Simulation summary

| Crystal | Space group | System | experimental value | Method | Remark | Result |
|---|---|---|---|---|---|---|
| Ti2Ge | I4/mcm | - | - | r2SCAN-L | doubtful: it includes the strain energy of another functional's geometry | ΔHf -0.54 eV per atom |
| TiPtIn | P63/mmc | - | - | DFT (LDA) | - | DOS within ~0.4 eV of EF 0.766 states/eV per atom |
| La2NiPtGe4 | Amm2 | 1 + 1 superlattice | - | mBEEF | - | DOS within ~0.4 eV of EF 0.411 states/eV per atom |
| TaSe₂ | - | ultrathin sheet, 2L, parallel, top-layer Se over bottom-layer Ta | - | r2SCAN+D3(BJ) | - | lattice parameter a 3.487 Å; mean distance to the closest neighbouring atom 2.591 Å; thickness t measured between outermost atomic centres 9.679 Å; distance between the centres of the two layers 6.412 Å |
| SnZnSSe | P3m1, #156 | - | - | r2SCAN+rVV10 | - | volume per atom 25.6 Å^3/atom |
| Fe3N | P6322 | - | volume 10.58 Å³/atom (diffraction) | DFT (r2SCAN) | doubtful | volume per atom 10.2 Å^3/atom |
| Pd₂Te | P6₃/mmc, #194 | - | - | DFT (LDA) | - | computed bandgap 0.00 eV |
| RuCoCuAl | P4mm, #99 | - | - | DFT-PBEsol | - | volume per atom 12.1 Å^3/atom |
| Ti2In | Cmcm | - | - | PET-OMat-S (machine-learned potential) | - | volume per atom 18.6 Å^3/atom |
| CaLaTeSe | P4mm, #99 | 4/4 SL | - | r2SCAN+SOC | - | computed bandgap 0.00 eV |
| LaCePt₈ | P4/mmm, #123 | 1/1 SL | - | DFT (r2SCAN) | doubtful | optical constant n at 589 nm 3.583 |
| BiSbTe₂Se₂ | C2/m, #12 | 2/2 SL | - | DFT-PBEsol | - | average distance from Bi to its 6 nearest neighbors 3.060 Å; average distance from Sb to its 6 nearest neighbors 2.994 Å |